Y₅Cu₄Al (P4/mmm, tetragonal) by DFT (PBEsol) -> lowest optical phonon at the zone centre (negative if imaginary) 48.70 cm⁻¹
wurtzite BeO (P6₃mc, hexagonal), +5.4% shear strain between [11-20] and [1-100] by Tersoff (force field) -> energy relative to the unstrained cell 12.23 meV/atom, shear stress 9.741 GPa
ZnInAlTe4 (I-4) by AM05 (remark: doubtful: it includes the strain energy of another functional's geometry) -> energy of formation -0.3 eV/atom
MgIn2GeN4 (Pmm2), on the lattice of MgIn2SnN4 by DFT (PBEsol) -> density of states within about 0.2 eV of the Fermi level 0.086 states/eV per atom
Ti₂Pt₂In (P4/mbm, tetragonal) by OFR2 -> energy of formation -0.8 eV/atom
PbTe (P6₃/mmc, hexagonal), -2% uniaxial strain along [0001] by WC -> volume 34 Å³/atom; vs measured: unstrained PbTe (Fm-3m): volume 33.90 Å³/atom (diffraction)
Mo₂Ni (I4/mcm, tetragonal) by WC -> computed band gap 0.0 eV
K₂MnCl₄Br₂ (I4/mmm, tetragonal) by PBEsol+DMFT -> largest lasting moment of a d shell in the paramagnet 3.258 μB, largest instantaneous moment of a d shell 3.471 μB
RbNa₂P (R3m, rhombohedral) by rSCAN -> computed band gap 0.2 eV
tetragonal BiOBr, -3% biaxial strain in the (001) plane by mTASK -> hole mass (harmonic mean over directions) 1.194 m_e, median energy of the optical transitions 7.461 eV
beta-Li₃TaO₄, at 10 GPa by DFT (PBEsol) -> mean electron mass 1.36 m_e
KYIn2Cl6 (R3), R3 order with 100% unlike pairs by DFT (PBEsol) -> volume 32 Å³/atom
RhCo₆Pd (P-6m2, hexagonal) by DFT (PBEsol) -> density of states within about 0.2 eV of the Fermi level 0.693 states/eV per atom, spin polarisation near the Fermi level -50.43 %, largest spin moment on one atom 1.809 μB
Pb2MgZnS4 (Pm), on the lattice of Pb2MgZnSe4 by hybrid DFT (HSE06) (remark: doubtful: a control may not isolate what it is meant to, or may not be quite as described) -> computed smallest direct gap 2.830 eV, hole mass (harmonic mean over directions) 1.299 m_e
CH₄N₂O (Pnma, orthorhombic) by rVV10 -> volume 8 Å³/atom
RbCoBiCl₆ (P312, trigonal), no spin by vdW-DF (remark: doubtful: it relaxed to a cell whose proportions differ from the given one's by over 8%) -> volume 31 Å³/atom